Computed values

Zr2WAu [P4/mmm] by vdW-DF3-opt2 -> formation energy -0.29 eV per atom
W4C3 [R-3m] by DFT-PBEsol -> formation energy 0.11 eV per atom
MnTe2 [P63mc] by SevenNet-l3i5 (machine-learned potential) (remark: doubtful: it includes the strain energy of another functional's geometry) -> formation energy -0.18 eV per atom; vs lab value: MnTe2 (Pa-3): formation enthalpy -30 kcal/mol (298 K)
TiNi2Ga [P4/mmm] by DFT (LDA) -> formation energy -0.47 eV per atom; vs lab value: TiNi2Ga (Fm-3m): formation enthalpy -170 kJ/mol, or -0.4405 eV/atom (298 K, direct reaction calorimetry)
ordered LaIr2Ge0.5Sn1.5 [P-4m2] by DFT-PBEsol -> formation energy -0.62 eV per atom
Cd5MgSSe5 [P3m1] by DFT-r2SCAN -> formation energy -0.88 eV per atom
NaSrRhF6 [P312] by AM05 (remark: doubtful: it includes the strain energy of another functional's geometry) -> formation energy -2.57 eV per atom
PtGe3S4 [Pmmm] by DFT-PBEsol -> formation energy -0.20 eV per atom